DFT results

[DFT-PBE] Hf₂Ti₃N₅ (hafnium titanium nitride) (space group #166), C atom occupying a N lattice site (next to 6 Hf), 6.67% C-doped: DOS within ~0.4 eV of E_F = 0.385 states/eV per atom
[DFT-PBE] Mg2TiGeO6 (space group R3), Au substituting for Mg (site 1 of 2), 1 in 8: calculated electronic gap between occupied and empty levels = 0.560 eV
[GFN1-xTB (tight binding)] Pb₂GeSi₉C₁₂ (space group #156): transverse sound velocity v_t of the polycrystalline aggregate = 4.806 km s⁻¹, Debye characteristic temperature from elastic data = 691.0 K
[rSCAN] boron nitride (space group #187), two-dimensional crystal, layer count 2 (remark: doubtful): valence band maximum below the vacuum level = 6.2 eV
[DFT-PBEsol] Ga3PAs2 (space group P63mc), (10-10) surface, 6.8 Å film: average distance from each atom to its closest neighbor = 2.365 angstrom, film thickness measured between the outermost atomic centers = 5.173 angstrom, closest atom–atom distance = 2.262 angstrom
[DFT (r2SCAN)] magnesium phosphide (111) (space group #224), slab thickness = 10.4 Å: calculated E_g^dir = 1.772 eV; vs experimental value: bulk Mg3P2 (Ia-3): band gap = 1.6 eV (approximate value)
[DFT-PBEsol] lead(II) fluoride (space group #71), +1.6% biaxial strain in the (110) plane: a-axis length = 4.091 angstrom, cell length b = 4.234 angstrom, cell parameter along the c axis = 5.987 angstrom
[MS2] PtPdSTe (space group #160) (remark: doubtful: it includes the strain energy of another functional's geometry): formation energy from the elements = -0.2 eV/atom
[DFT (LDA)] YSc3InN5 (space group I4mm), (110) surface, 6.9 Å film (remark: doubtful: it includes the strain energy of another functional's geometry): γ_surf = 1.2 J m⁻²
[DFT-PBEsol] thorium germanate (space group #141): formation energy from the elements = -2.8 eV/atom
[DFT-PBEsol] TiSiC2 (space group R3m): calculated E_g^dir = 1.346 eV
[r2SCAN+rVV10] 2H-WS2 (space group P63/mmc), sheet, 5 layers: calculated band gap = 1.2 eV; vs experimental value: WS2 (monolayer, P63/mmc): optical gap = 1.96 eV (monolayer, 300 K, photoluminescence)